Computed values

At the PET-MAD-S 1.6 (machine-learned potential) level, the (100) face of Sc3In2AlN6 (C2/m) (14.3 Å thick film) shows an E_surf of 2.22 J/m². At the DFT-LDA level, a sheet of Ti2AsPCl2 (Pm) (2 layers) (remark: doubtful) shows an IP of 5.28 eV. At the PET-OMat-S+D3(BJ) (machine-learned potential) level, a nanosheet of BaSnF4 (P4/nmm) (1 layer thick) shows an energy of cleavage of 0.29 J/m². At the r2SCAN meta-GGA level, Sn substituting for Sb in CuPt-ordered In2AsSb (R3m) (1 in 7) shows a substitutional energy of 1.00 eV. Experiment gives bulk SnSe2 (trigonal, P-3m1) a band gap of 0.97 eV. At the DFT-LDA level, a nanosheet of 1T-SnSe2 (P-3m1) (3-layer stack) shows a theoretical band gap of 0.53 eV. According to optB88-vdW, the (110) surface of W4Mo (C2/m) (8.5 Å film) has a density of electronic states g(E) within roughly 0.2 eV on either side of the Fermi level of 0.780 states/eV per atom. At the DFT (PBE) level, the (10-10) surface of RhCo2 (P-3m1) (4.5 Å film) shows a density of electronic states g(E) within roughly 0.2 eV on either side of the Fermi level of 1.380 states/eV per atom, an electron spin polarization in an energy window around E_F of -47.74 % and a maximum atom-resolved spin moment of 1.952 μ_B. According to PET-MAD-S 1.6 (machine-learned potential), Si_Ga (next to 4 Sb) in In2Ga4P3Sb3 (Pmm2) (substituted fraction x = 1/8) has a substitutional energy of 0.87 eV. In experiments on Hf2Pd (I4/mmm), the volume is 19.48 Å³/atom (diffraction). At the CHGNet 0.3.0 (machine-learned potential) level, Hf2Pd (I4/mmm) shows a volume per atom of 19.6 Å³/atom. Experimentally, LaAlO3 (R-3c) has a formation enthalpy of -3588 kJ/mol for La2Al2O6 (298 K). According to r2SCAN meta-GGA, rhombohedral perovskite LaAlO3 has an enthalpy of formation of -3.62 eV atom⁻¹. According to DFT (PBEsol), O_i⁰ in ZnAg3 (P63/mmc) (in the silver-rich limit, using a cell of 24 atoms) has a formation energy of -0.37 eV. According to rev-vdW-DF2, a nanosheet of WSeTe (P63mc) (2-layer stack) (remark: doubtful) has a m_e* of 0.54 m_0.